Within PBEsol+D3(BJ), Cs2KCuF6 (Fm-3m) (-2.4% biaxial strain in the (111) plane, other dimensions held) is found to have a calculated bandgap of 1.07 eV. Cr2 Mo1 Nb2 Ta1 (Cmmm) (+2.4% biaxial strain parallel to (010)) was studied in HSE, where its calculated bandgap equals 0.00 eV. Within r²SCAN, Ag2 Ba1 S2 Si1 Te2 (C2) (+2.4% biaxial strain parallel to (001)) is found to have a calculated bandgap of 1.12 eV. Within optB88-vdW, lanthanum diselenide (LaSe2) (Immm) (under biaxial strain of +2.25% in the (010) plane, other dimensions fixed) is found to have a calculated bandgap of 0.81 eV. Experimentally, LaSe2 (P21/c) has a band gap of 1.06 eV (film, optical transmission). Within MS-PBEl, Cd3Au3Ag2 (C2/m) is found to have a calculated bandgap of 0.00 eV. Cl7 Rb1 Sc2 (Cmmm) (-1.5% biaxial strain parallel to (001)) was studied in DD-PBE0, where its calculated bandgap equals 4.97 eV. Within optPBE-vdW, In3 Mg3 Ni2 Zn1 (P-62m) is found to have a calculated bandgap of 0.00 eV. Within r²SCAN, Ca4 F4 S1 Te1 (C2/m) (lattice fixed to that of Ca4SeSF4) is found to have a calculated bandgap of 2.63 eV.